Computed values

Formula & Space group & Case & Functional & Remark & Result & experiment \\
\hline
monoclinic In$_2$Ga$_2$AsP$_3$ & Pm & - & HISS & - & calculated E$_{gap}$ 2.01 eV & - \\
rhombohedral TaNb$_2$B$_6$ & R$\bar{3}$m & - & PBEsol & - & density of electronic states g(E) within roughly 0.2 eV on either side of the Fermi level 0.339 states/eV per atom; arithmetic mean of the Voigt and Reuss shear moduli 217.8 GPa; E$_{VRH}$ 528.7 GPa; stiffness matrix element C11 624.4 GPa; stiffness matrix element C12 127.5 GPa; stiffness matrix element C13 201.3 GPa & - \\
orthorhombic MgCuPdAu & Pmmm & on the lattice of MgPtPdAu & HSE06 & - & density of electronic states g(E) within roughly 0.2 eV on either side of the Fermi level 0.241 states/eV per atom; Fermi velocity averaged over the Fermi surface 9.087 10⁵ m/s & - \\
hexagonal YPtP & P$\bar{6}$m2 & - & r2SCAN & - & density of electronic states g(E) within roughly 0.2 eV on either side of the Fermi level 0.361 states/eV per atom; Fermi velocity averaged over the Fermi surface 5.574 10⁵ m/s & - \\
PbSb2O6-type calcium metaantimonate & - & -4.5% biaxial strain in the (0001) plane & PBEsol & - & conduction-band effective mass 0.42 m₀ & - \\
hexagonal SrIn$_5$ & P6/mmm & - & r2SCAN & - & lattice parameter along the a axis 5.206 Å; lattice parameter c 7.092 Å; theoretical density 6.602 g/cc; mean nearest-neighbour (NN) spacing 3.161 Å; shortest center-to-vertex distance in the In coordination polyhedron 3.005 Å; maximum first-shell bond length around indium 3.933 Å & - \\
orthorhombic SrRhO$_3$ & Imma & - & HSE06 & - & calculated E$_{gap}$ 0.00 eV & - \\
trigonal HfSSe & P3m1 & - & r2SCAN+D3(BJ) & - & lattice parameter along the a axis 3.589 Å; lattice parameter c 25.52 Å; theoretical density 6.756 g/cc; mean nearest-neighbour (NN) spacing 2.612 Å & - \\
rhombohedral YGaCO & R$\bar{3}$m & - & SG4 & - & reciprocal of the direction-averaged inverse hole effective mass 0.292 m₀ & - \\
CuAu-I-type platinum manganese & - & - & HSE12 & - & V/N 15.3 Å^3/atom & volume = 14.66 Å³/atom (diffraction) \\
orthorhombic HfTiN$_2$ & Pmma & - & r2SCAN+SOC & - & V/N 10.6 Å^3/atom & - \\
trigonal CsKNa$_2$Te$_2$ & P$\bar{3}$m1 & - & PBEsol+D3(BJ) & - & formation energy per atom -1.01 eV atom⁻¹ & - \\
Sr2AgAuCu2Si4 & C222 & - & MACE-MPA-0 (machine-learned potential) & - & formation energy per atom -0.36 eV atom⁻¹ & - \\
monoclinic In$_2$Pb & C2/m & - & PBEsol & - & theoretical density 8.881 g/cc; mean nearest-neighbour (NN) spacing 3.301 Å; lattice parameter along the a axis 10.59 Å; lattice constant b 4.673 Å; lattice parameter c 6.888 Å; β angle of the conventional unit cell 106.6 degrees & - \\
monoclinic RbCsZn$_2$AsP & C2/m & - & PBEsol & - & reciprocal of the direction-averaged inverse hole effective mass 0.136 m₀; arithmetic mean of the Voigt and Reuss shear moduli 24.73 GPa; E$_{VRH}$ 60.43 GPa; Γ-point frequency of the computational cell's topmost phonon branch 320.4 cm⁻¹; ΔH$_{mix}$ relative to RbCsZn$_2$P$_2$ (P$\bar{3}$m1) and RbCsZn$_2$As$_2$ (P$\bar{3}$m1) 1.865 meV atom⁻¹; ν$_H$ 0.222 & - \\
Ge3C & R-3m & +0.8% biaxial strain in the (0001) plane & MACE-MPA-0 (machine-learned potential) & - & V/N 17.5 Å^3/atom & - \\
rhombohedral Mg$_3$Ga$_2$O$_6$ & R3m & -2.4% biaxial strain in the (0001) plane & r2SCAN & - & perpendicular strain ε$_⊥$ along the (0001) normal 1.797 % & - \\
orthorhombic SrCaPt$_2$Ga & Imm2 & -1% biaxial strain in the (010) plane & HSEsol & - & calculated E$_{gap}$ 0.00 eV & - \\
orthorhombic Hf$_2$Ti$_2$CN & Cmmm & - & r2SCAN & - & electron-phonon coupling strength λ 0.377; 300 K electron mean free path 5.391 nm & - \\
rhombohedral SrCdSn$_2$O$_6$ & R3 & - & PET-OMAD-S (machine-learned potential) & - & compression modulus 123 GPa & - \\
AuInSb & P3m1 & - & OFR2 & doubtful: it relaxed to a cell whose proportions differ from the given one's by over 8% & V/N 24.1 Å^3/atom & - \\
monoclinic Au$_3$Al$_2$GaSe$_6$ & C2/m & - & r2SCAN & - & conduction-band effective mass 0.15 m₀ & - \\
inverse perovskite Sr$_3$PbO & - & +1% biaxial strain in the (110) plane & vdW-DF2 & - & lowest q = 0 optical phonon frequency ν$_{opt}$ (minus sign if imaginary) 55.40 cm⁻¹ & - \\
Sc2VC2 & C2/c & - & r2SCAN & - & lattice parameter along the a axis 5.406 Å; lattice constant b 9.757 Å; lattice parameter c 5.384 Å; theoretical density 4.033 g/cc; mean nearest-neighbour (NN) spacing 2.094 Å; β angle of the conventional unit cell 107.0 degrees & - \\